When Ga6AlP2As5 (space group No. 160) (uniaxial strain ∥ [0001]: -1%) is calculated with GFN1-xTB (tight binding), the cell volume per atom is 23.1 A^3/atom.
When zinc blende indium(III) antimonide (+2% biaxial strain parallel to (001)) is calculated with DFT-PBEsol, the cell volume per atom is 35.3 A^3/atom. Measurements on unstrained InSb (F-43m) find a volume of 33.85 Å³/atom (diffraction).
We ran LAK on PtCo2NiSi8 (space group No. 123) (under 4 GPa) and found that its cell volume per atom is 13.3 A^3/atom.
When hcp In (space group P63/mmc) is calculated with DFT-r2SCAN, the cell volume per atom is 26.5 A^3/atom. Experiment gives In (I4/mmm) a volume of 26.14 Å³/atom (diffraction).
We ran DFT-PBEsol on ordered Zn3Sn0.5Ge0.5 (space group No. 25) and found that its cell volume per atom is 16.9 A^3/atom.
We ran SevenNet-0 (machine-learned potential) on InGa3Al2N6 (space group Cm) and found that its cell volume per atom is 12.0 A^3/atom.
When Sn3S2Se4 (space group No. 12) (+0.5% biaxial strain parallel to (100)) is calculated with optB88-vdW, the cell volume per atom is 26.7 A^3/atom.
We ran DFT-PBE on W2CoNi (space group No. 47) and found that its cell volume per atom is 13.3 A^3/atom.
When triiron silicide (space group No. 225) is calculated with MACE-MPA-0 (machine-learned potential), the cell volume per atom is 11.2 A^3/atom. In experiments on Fe3Si (Fm-3m), the volume is 11.34 Å³/atom (diffraction).
When NiCu2Hg (space group No. 123) is calculated with DFT-r2SCAN, the cell volume per atom is 13.3 A^3/atom.
When Ti3Nb2Cr3N8 (space group Pm) is calculated with DFT-PBEsol, the cell volume per atom is 9.3 A^3/atom.
We ran DFT-PBE on carborundum (space group No. 156) (+1.5% biaxial strain parallel to (0001)) and found that its cell volume per atom is 10.8 A^3/atom. Experiment gives unstrained SiC (R3m) a volume of 10.33 Å³/atom (diffraction).
When ordered Sn0.75Si0.25O2 (space group No. 148) is calculated with DFT-PBEsol, the cell volume per atom is 10.1 A^3/atom.
When Li2NF (space group No. 187) (under 10 GPa) is calculated with DFT-PBEsol, the cell volume per atom is 7.8 A^3/atom.
We ran AM05 on tungstic oxide (space group No. 221) (+2% biaxial strain parallel to (001)) and found that its cell volume per atom is 14.3 A^3/atom. Measurements on unstrained WO3 (P21/c) find a volume of 13.24 Å³/atom (diffraction).
When NiCr2Se4 (space group No. 227) is calculated with PET-OMat-S (machine-learned potential), the cell volume per atom is 19.5 A^3/atom.
We ran r²SCAN+D3(BJ) on Sr2ScTaO6 (space group No. 15) (+1% biaxial strain parallel to (001)) and found that its cell volume per atom is 13.1 A^3/atom.
When BaSO3 (space group P21/m) is calculated with SevenNet-l3i5 (machine-learned potential), the cell volume per atom is 17.1 A^3/atom.
We ran PET-MAD-S 1.6+D3(BJ) (machine-learned potential) on ordered Ga0.25Al0.75N (space group No. 156) (uniaxial strain ∥ [0001]: +0.8%) and found that its cell volume per atom is 10.6 A^3/atom.
When MoAlGe (space group P3212) (+1.2% biaxial strain in the (0001) plane) is calculated with DFT-PBEsol, the cell volume per atom is 15.1 A^3/atom.
When Zr6FeTe2 (space group No. 189) is calculated with DFT-PBEsol, the cell volume per atom is 20.5 A^3/atom.
When tungsten disulphide (space group No. 194) (+3% biaxial strain parallel to (0001)) is calculated with SevenNet-0+D3(BJ) (machine-learned potential), the cell volume per atom is 18.3 A^3/atom. Measurements on unstrained WS2 (P63/mmc) find a volume of 17.68 Å³/atom (diffraction).
We ran SevenNet-l3i5 (machine-learned potential) on MgFeO2 (space group No. 123) and found that its cell volume per atom is 11.4 A^3/atom.
We ran PET-OMat-S (machine-learned potential) on Ga2AlP3 (space group Cc) and found that its cell volume per atom is 20.9 A^3/atom.